DFT results

Zr2FeAl3 (No. 166), neutral Zr_Fe, 24-atom supercell by r2SCAN meta-GGA => largest atomic spin magnetic moment 2.450 μB
LiNi2IO6 (No. 146), neutral Vac_I, 40-atom supercell by mTASK (remark: doubtful) => largest atomic spin magnetic moment 1.936 μB
CsAgRuBr6 (No. 149) by r2SCAN meta-GGA (remark: doubtful: the cells may be in different spin or electronic states, so their differences needn't come from the stated change) => largest atomic spin magnetic moment 1.213 μB
Ca2VMnO7 (Cm) by r2SCAN meta-GGA => largest atomic spin magnetic moment 1.507 μB
CuMoO4-III(010) surface (No. 2), 4.8 Å thin film by PBEsol+SOC (remark: not the ground state) => largest atomic spin magnetic moment 0.581 μB, highest atom-resolved orbital moment mL in absolute value 0.107 μB
Cu2Cr3TaS8 (No. 10) by HISS (remark: not the ground state) => largest atomic spin magnetic moment 2.924 μB
Cs2LiBi (Cmcm), neutral Bi vacancy, 32-atom cell by r2SCAN+rVV10 => largest atomic spin magnetic moment 0.067 μB
V2Pt2S3Se5 (No. 1) by r2SCAN+rVV10 => largest atomic spin magnetic moment 1.189 μB
VMoO5 (P4/n) by r2SCAN+rVV10 => largest atomic spin magnetic moment 0.961 μB; vs lab value: ordered moment = 0.41 μB (for V, 2 K, neutron powder diffraction)
MnSnS4 (No. 10), freestanding sheet, 2 ML by HSE06 hybrid DFT => largest atomic spin magnetic moment 3.573 μB
RuTlTeO6(11-20) surface (No. 149), 5.3 Å thin film by HSE06 hybrid DFT => largest atomic spin magnetic moment 0.643 μB
β-Y2Si2O7 (No. 12), Nb_Si, substituted fraction x = 1/6 by r2SCAN meta-GGA (remark: doubtful: two programs disagree under PBEsol) => largest atomic spin magnetic moment 0.456 μB